Computed values

We ran r2SCAN on lithium iron oxide (LiFeO₂) (I4̄2d) and found that its magnetic moment is 0.0 μB/atom.
When Pd2OF2 (I41/amd) is calculated with r2SCAN, the formation energy is -1.0 eV/atom.
When cesium rubidium potassium telluride (CsRbKTe₃) (Amm2) is calculated with HSE06 under pressure (with r2SCAN+rVV10's cells and pressures), the HSE06 gap's slope with the logarithm of the volume is 1.96 eV and the least direct HSE06 gap's slope with the logarithm of the volume is 0.61 eV.
We ran r2SCAN on CsScSiO₄ (F4̄3m) and found that its magnetic moment is 0.0 μB/atom.
When cesium gold indium iodide (Cs₂AuInI₆) (I4/mmm) is calculated with r2SCAN+rVV10, the formation energy is -1.0 eV/atom.
We ran r2SCAN+U on CuCoMnO4 (Imma) and found that its formation energy is -1.4 eV/atom.
We ran r2SCAN+rVV10 on Rb₃SbTe₄ (I4̄3m) and found that its formation energy is -0.8 eV/atom.
We ran r2SCAN on MgIrGa (Pnma) and found that its volume is 15 Å³/atom.
We ran PBE on ordered Hg₀.₅Zn₀.₅Te (P4̄m2) and found that its calculated band gap is 0.0 eV.
We ran r2SCAN on lithium copper oxide (Li₅CuO₄) (P1̄) and found that its formation energy is -1.7 eV/atom.
We ran G₀W₀@r2SCAN (with r2SCAN's spin-orbit coupling added) on cesium zirconium oxide (Cs₂ZrO₃) (Cmcm) and found that its calculated least direct gap by G0W0 with spin-orbit coupling is 6.09 eV and its calculated excess of the least direct gap over the band gap by G0W0 with spin-orbit coupling is 0.00 eV.
We ran r2SCAN on platinum cadmium arsenide (Pt₅CdAs) (P4/mmm) and found that its magnetic moment is 0.0 μB/atom.
We ran RPBE on the Zr-Pd-Zn compound ZrPd₂Zn (Fm3̄m) (compare: structure) and found that its volume in RPBE is 17.11 Å³ per atom and its formation energy in RPBE is -0.637 eV per atom.
We ran HSE06 on silver gold chloride (AgAuCl₂) (P4₁22) and found that its calculated least direct gap is 2.65 eV.
When monoclinic Cu₂GeS₃ is calculated with HSE06, the calculated band gap is 0.9 eV. When it is measured, the band gap is 1.65 eV (powder, 295 K, quantum-efficiency edge).
When BeFe2(TeO3)4 (Cc) is calculated with r2SCAN+U, the calculated least direct gap is 2.83 eV.